First-principles data

GGA-PBEsol predicts that rocksalt barium sulfide (Fm3̄m, #225) (remark: without LO-TO splitting) has a highest zone-center phonon of 148 cm-1. In the lab, it shows a highest zone-centre phonon of 150 cm⁻¹ (infrared reflection TO mode).
GGA-PBEsol predicts that Lu₂ScAlO₆ (P4/mmm, #123) has an electron effective mass of 0.46 m_e.